DFT results

CHfNTi in R$\bar{3}$m | MACE-MPA-0 (machine-learned potential) | shear modulus (Hill average): 176.0 GPa | Young's modulus (Hill average): 431.3 GPa | elastic constant C11: 490.6 GPa | elastic constant C12: 141.0 GPa | elastic constant C13: 151.0 GPa | elastic constant C33: 490.1 GPa
IrO$_4$W in Cmmm | PET-OMAD-S (machine-learned potential) | shear modulus (Hill average): 74.30 GPa | Young's modulus (Hill average): 204.2 GPa | Poisson's ratio (Hill average): 0.374 | longitudinal speed of sound in a polycrystal: 5.769 km/s | transverse speed of sound in a polycrystal: 2.586 km/s | elastic Debye temperature: 391.0 K
Ni12Ge2AlSi in I4/mmm | MACE-MPA-0 (machine-learned potential) | shear modulus (Hill average): 80.38 GPa | Young's modulus (Hill average): 210.3 GPa | highest zone-centre vibration of the computed cell: 318.5 cm⁻¹ | energy of mixing from Ni6GeSi and Ni6GeAl in the P4/mmm structure: 2.464 meV/atom | Poisson's ratio (Hill average): 0.308 | longitudinal speed of sound in a polycrystal: 5.886 km/s
Pb$_4$S$_3$Se in Pm$\bar{3}$m | r2SCAN | shear modulus (Hill average): 30.77 GPa | Young's modulus (Hill average): 77.93 GPa | energy of mixing from PbSe and PbS in the Fm-3m structure: 10.01 meV/atom | Poisson's ratio (Hill average): 0.266 | longitudinal speed of sound in a polycrystal: 3.567 km/s | transverse speed of sound in a polycrystal: 2.013 km/s
CdHg$_2$NiPb$_2$ in R$\bar{3}$m | MACE-MPA-0 (machine-learned potential) | shear modulus (Hill average): 9.25 GPa | Young's modulus (Hill average): 25.93 GPa | elastic constant C11: 57.28 GPa | elastic constant C12: 38.70 GPa | elastic constant C13: 39.15 GPa | elastic constant C33: 47.09 GPa
CN$_4$Nb$_4$ in I4/m | PET-OMAD-S (machine-learned potential) | shear modulus (Hill average): 140.2 GPa | Young's modulus (Hill average): 356.8 GPa | elastic constant C11: 471.8 GPa | elastic constant C12: 109.5 GPa | elastic constant C13: 145.4 GPa | elastic constant C33: 637.0 GPa
CdCsLaN$_2$ in Cmc2$_1$ | PBEsol | shear modulus (Hill average): 23.46 GPa | Young's modulus (Hill average): 61.70 GPa
GeO$_8$SiSn$_2$ in Pm | MACE-MPA-0 (machine-learned potential) | shear modulus (Hill average): 109.3 GPa | Young's modulus (Hill average): 277.9 GPa | highest zone-centre vibration of the computed cell: 794.5 cm⁻¹ | energy of mixing from SnSiO4 and SnGeO4 in the Pmn21 structure: 0.636 meV/atom
sphalerite-type cadmium(II) telluride | PBE | shear modulus (Hill average): 13.79 GPa | Young's modulus (Hill average): 36.67 GPa | elastic constant C11: 47.16 GPa | elastic constant C12: 30.23 GPa | elastic constant C44: 19.13 GPa | Poisson's ratio (Hill average): 0.330; vs measured: shear modulus = 13.9 GPa (polycrystal), Young's modulus = 37.3 GPa, C11 = 53.51 GPa (zincblende, 298 K), C12 = 36.5 GPa (single crystal, 293 K, ultrasonic), C44 = 19.94 GPa (zincblende, 298 K), Poisson's ratio = 0.41 (zincblende)
Co2NiRuSi8 in Pmm2 | GFN1-xTB (tight binding) | shear modulus (Hill average): 30.55 GPa | Young's modulus (Hill average): 85.43 GPa | highest zone-centre vibration of the computed cell: 402.2 cm⁻¹
Pb9Cd3SeS5Te6 in Cm | PET-OMAD-S (machine-learned potential) | shear modulus (Hill average): 20.39 GPa | Young's modulus (Hill average): 53.68 GPa | highest zone-centre vibration of the computed cell: 198.4 cm⁻¹ | energy of mixing from Pb3CdSe2Te2 and Pb3CdS2Te2 in the R-3m structure: 0.653 meV/atom | Poisson's ratio (Hill average): 0.317 | longitudinal speed of sound in a polycrystal: 3.099 km/s
CdHg3Te4 in P-43m | PET-MAD-S 1.6 (machine-learned potential) | shear modulus (Hill average): 9.06 GPa | Young's modulus (Hill average): 25.20 GPa | energy of mixing from CdTe and HgTe in the F-43m structure: 0.323 meV/atom | Poisson's ratio (Hill average): 0.391 | longitudinal speed of sound in a polycrystal: 2.653 km/s | transverse speed of sound in a polycrystal: 1.125 km/s
CoTi in Pm-3m | PET-OMat-S (machine-learned potential) | shear modulus (Hill average): 62.05 GPa | Young's modulus (Hill average): 163.1 GPa | elastic constant C11: 221.3 GPa | elastic constant C12: 108.4 GPa | elastic constant C44: 66.10 GPa | Poisson's ratio (Hill average): 0.314; vs measured: shear modulus = 54 GPa, Young's modulus = 143 GPa, C11 = 203 GPa (rectangular parallelepiped resonance), C12 = 129 GPa (rectangular parallelepiped resonance), C44 = 68 GPa (rectangular parallelepiped resonance)
Mo$_2$NbW$_2$ in C2/m | MACE-MPA-0 (machine-learned potential) | shear modulus (Hill average): 119.5 GPa | Young's modulus (Hill average): 318.1 GPa
As$_3$Be$_2$Ge$_2$P in Pm | PET-OMat-S (machine-learned potential) | shear modulus (Hill average): 47.53 GPa | Young's modulus (Hill average): 115.4 GPa | highest zone-centre vibration of the computed cell: 547.4 cm⁻¹ | energy of mixing from BeGeAs2 and BeGeP2 in the R3m structure: 0.870 meV/atom
As$_5$GaIn$_4$ in R3m | PBEsol | shear modulus (Hill average): 27.03 GPa | Young's modulus (Hill average): 70.07 GPa | elastic constant C11: 97.49 GPa | elastic constant C12: 40.33 GPa | elastic constant C13: 32.68 GPa | elastic constant C33: 109.4 GPa
In4GaP4As in Cm | PET-OMat-S+D3(BJ) (machine-learned potential) | shear modulus (Hill average): 32.29 GPa | Young's modulus (Hill average): 83.00 GPa | Poisson's ratio (Hill average): 0.285 | Vickers hardness (empirical estimate): 4.876 GPa | longitudinal speed of sound in a polycrystal: 4.708 km/s | transverse speed of sound in a polycrystal: 2.581 km/s
HfTa4C5 in C2/m | PET-OMAD-S (machine-learned potential) | shear modulus (Hill average): 160.6 GPa | Young's modulus (Hill average): 406.8 GPa; vs measured: Ta0.8Hf0.2C (alloy, Fm-3m): Young's modulus = 484 GPa (nanoindentation)
Co$_4$Fe$_6$NiPt in C2/m | PET-OMat-S (machine-learned potential) | shear modulus (Hill average): 54.27 GPa | Young's modulus (Hill average): 147.1 GPa | highest zone-centre vibration of the computed cell: 290.9 cm⁻¹
Al$_2$As$_7$Ga$_2$In$_4$Sb in Amm2 | MACE-MPA-0 (machine-learned potential) | shear modulus (Hill average): 24.67 GPa | Young's modulus (Hill average): 64.56 GPa | highest zone-centre vibration of the computed cell: 313.1 cm⁻¹ | energy of mixing from In2GaAlSb4 and In2GaAlAs4 in the Pmm2 structure: 6.078 meV/atom
BiF$_2$N$_2$Sb in C2/c | PBE+D3(BJ) | shear modulus (Hill average): 37.40 GPa | Young's modulus (Hill average): 94.51 GPa | Poisson's ratio (Hill average): 0.263
GeSi$_7$Sn$_2$ in Cm | GFN1-xTB (tight binding) | shear modulus (Hill average): 36.01 GPa | Young's modulus (Hill average): 94.06 GPa | Poisson's ratio (Hill average): 0.306 | Vickers hardness (empirical estimate): 5.437 GPa
Ru4CoNiAl6 in Cmmm | SevenNet-0 (machine-learned potential) | shear modulus (Hill average): 53.86 GPa | Young's modulus (Hill average): 146.1 GPa | Poisson's ratio (Hill average): 0.356 | longitudinal speed of sound in a polycrystal: 5.781 km/s | transverse speed of sound in a polycrystal: 2.732 km/s | elastic Debye temperature: 388.1 K
Pb$_4$S$_2$SeTe in C2/m | PBEsol | shear modulus (Hill average): 29.65 GPa | Young's modulus (Hill average): 75.13 GPa | Poisson's ratio (Hill average): 0.267 | longitudinal speed of sound in a polycrystal: 3.392 km/s | transverse speed of sound in a polycrystal: 1.913 km/s
Ge$_5$Si$_{10}$Sn in P1 | PET-OMAD-S (machine-learned potential) | shear modulus (Hill average): 43.37 GPa | Young's modulus (Hill average): 109.4 GPa | highest zone-centre vibration of the computed cell: 483.2 cm⁻¹ | energy of mixing from Sn3Si5 and Ge3Si5 in the Cm structure: 9.985 meV/atom | Poisson's ratio (Hill average): 0.261 | Vickers hardness (empirical estimate): 6.549 GPa
GeSi$_5$ in C2/m | PBE | shear modulus (Hill average): 60.11 GPa | Young's modulus (Hill average): 145.6 GPa | Poisson's ratio (Hill average): 0.211 | Vickers hardness (empirical estimate): 9.077 GPa | longitudinal speed of sound in a polycrystal: 7.633 km/s | transverse speed of sound in a polycrystal: 4.620 km/s
AsGa$_4$In$_2$P$_5$ in Pm | GFN1-xTB (tight binding) | shear modulus (Hill average): 33.32 GPa | Young's modulus (Hill average): 86.24 GPa
Nb2W3 in C2/m | SevenNet-0 (machine-learned potential) | shear modulus (Hill average): 32.02 GPa | Young's modulus (Hill average): 91.92 GPa
MgZnSi2O6 in Cm | rigid-ion Morse (force field) | shear modulus (Hill average): 81.64 GPa | Young's modulus (Hill average): 205.9 GPa | highest zone-centre vibration of the computed cell: 925.5 cm⁻¹
MgO$_3$Ru in R3c | MACE-MPA-0 (machine-learned potential) | shear modulus (Hill average): 69.36 GPa | Young's modulus (Hill average): 183.7 GPa | elastic constant C11: 275.1 GPa | elastic constant C12: 136.5 GPa | elastic constant C13: 133.6 GPa | elastic constant C33: 221.0 GPa
O$_4$SnTi in Pmmm | PBEsol | shear modulus (Hill average): 98.66 GPa | Young's modulus (Hill average): 255.8 GPa
CdHfO$_3$ (cadmium hafnate) in R32 | MACE-MPA-0 (machine-learned potential) | shear modulus (Hill average): 36.00 GPa | Young's modulus (Hill average): 98.79 GPa | elastic constant C11: 198.2 GPa | elastic constant C12: 119.4 GPa | elastic constant C13: 86.39 GPa | elastic constant C33: 183.7 GPa